formula	space group	case	lab value	theory	remark	result
AgNiSr3	P-1	-	-	HSE06	-	electronic density of states near the Fermi level (within about 0.4 eV) 0.670 states/eV per atom
Bi2GeTe4	R-3m	W-on-Bi substitution (W_Bi), 1 out of 8	-	r2SCAN+rVV10	-	total spin magnetic moment of the cell 3 μB; largest on-site spin moment 2.107 μB
GeLa2NiO6	C2/m	neutral La monovacancy (V_La), supercell of 30 atoms	-	PBEsol	not the ground state	total spin magnetic moment of the cell 3 μB; largest on-site spin moment 0.816 μB
Au2BaGaSi(100) surface	P4/nmm	9.1 Å thin film	-	HSE06	doubtful: it includes the strain energy of another functional's geometry	γ_surf 0.75 J/m²
AlCl6Fr2K	Fm-3m	-	-	PBEsol	-	computed smallest direct gap 4.569 eV
Co2NiPt3	P4/mmm	-	-	r2SCAN	-	electronic density of states near the Fermi level (within about 0.4 eV) 0.914 states/eV per atom; spin polarization around the Fermi energy -63.70 %; largest on-site spin moment 2.173 μB
Ca3Pt4Si2(010) surface	C2/m	8.5 Å thin film	-	HSE06	-	electronic density of states near the Fermi level (within about 0.2 eV) 0.383 states/eV per atom
SSeSn	P6_3mc	Cl-on-S substitution (Cl_S), 1 out of 8	SSeSn (alloy, P-3m1): band gap 1.59 eV (nanostructure, diffuse reflectance)	rVV10	-	computed widest band gap in the vicinity of the Fermi level 0.266 eV; computed energy of the lowest unoccupied state relative to the highest occupied state 0.000 eV